Calculated properties

wurtzite InSb by revPBE+D3(BJ) => volume 35 Å³/atom [experiment: InSb (F-43m): volume 34.12 Å³/atom (diffraction)]
rhombohedral Ti2O3 (space group R-3c) by PW91 => volume 11 Å³/atom [experiment: volume 10.53 Å³/atom (diffraction)]
orthorhombic SnPbO3 (space group Amm2) by PBE => volume 14 Å³/atom [experiment: SnPbO3 (Fd-3m): volume 15.39 Å³/atom (diffraction)]
monoclinic Ge2Sb2Te5 (space group Cm), +3.6% biaxial strain in the (100) plane by PBEsol => volume 31 Å³/atom
fcc Ni by LDA => volume 10 Å³/atom [experiment: volume 10.94 Å³/atom (293 K, diffraction)]
tetragonal TiSrO3 (space group P4/mbm) by MACE-MPA-0 (machine-learned potential) => volume 12 Å³/atom [experiment: TiSrO3 (Pm-3m): volume 11.91 Å³/atom (diffraction)]
moissanite-6H (SiC), -2.4% biaxial strain in the (11-20) plane by EDIP (force field) => volume 10 Å³/atom [experiment: unstrained SiC (6-layer polytype, P63mc): volume 10.36 Å³/atom (diffraction)]
quartz (SiO2) (space group P3221), at 8 GPa by PET-MAD-S 1.6 (machine-learned potential) => volume 11 Å³/atom [experiment: SiO2 (P3221) at ambient pressure: volume 12.56 Å³/atom (diffraction)]
rock-salt TaC (space group Fm-3m) by PBE => volume 11 Å³/atom [experiment: volume 11.04 Å³/atom (diffraction)]
tetragonal ordered Mg0.4Zn0.6O (space group I-4m2), +0.75% uniaxial strain along [001] by PET-MAD-S 1.6 (machine-learned potential) => volume 12 Å³/atom
orthorhombic ordered PbHf0.5Ti0.5O3 (space group Pmm2) by PBEsol => volume 13 Å³/atom
hexagonal SnBiAu2 (space group P-6m2) by PBE => volume 26 Å³/atom
monoclinic PdRuGe2 (space group P21), -1.2% biaxial strain in the (001) plane by MACE-MPA-0 (machine-learned potential) => volume 15 Å³/atom
AlTa3C2 MAX phase, -1.5% biaxial strain in the (0001) plane by PET-OMAD-S (machine-learned potential) => volume 13 Å³/atom [experiment: unstrained AlTa3C2 (P63/mmc): volume 13.18 Å³/atom (293 K, diffraction)]
tetragonal ordered Ge0.25Si0.75O2 (space group P-4), +3% uniaxial strain along [100] by PET-OMAD-S (machine-learned potential) => volume 16 Å³/atom
trigonal ordered CuCl0.5Br0.5 (space group P3m1), +1.6% biaxial strain in the (0001) plane by PBE => volume 22 Å³/atom
CaZnC2O6 (space group R-3) by PBEsol => volume 11 Å³/atom
trigonal CuAgNi (space group P3m1) by EAM (force field) => volume 14 Å³/atom
orthorhombic HfSiO4 (space group Cmmm) by PBEsol => volume 10 Å³/atom [experiment: HfSiO4 (I41/amd): volume 10.73 Å³/atom (diffraction)]
rhombohedral ordered Cd0.8Zn0.2S0.6Se0.4 (space group R3m), +2.4% biaxial strain in the (0001) plane by r²SCAN => volume 26 Å³/atom
LiBaB3S6 (space group Cc), +2% biaxial strain in the (001) plane by PBE => volume 24 Å³/atom [experiment: unstrained LiBaB3S6 (Cc): volume 22.00 Å³/atom (diffraction)]
NbMo3N4 (space group P-3m1) by PET-MAD-S 1.6 (machine-learned potential) => volume 10 Å³/atom
monoclinic AlFeBi2O6 (space group C2/m) by MACE-MPA-0 (machine-learned potential) => volume 12 Å³/atom
cubic Fe (space group Fm-3m) by SevenNet-0 (machine-learned potential) => volume 11 Å³/atom [experiment: volume 11.58 Å³/atom (diffraction)]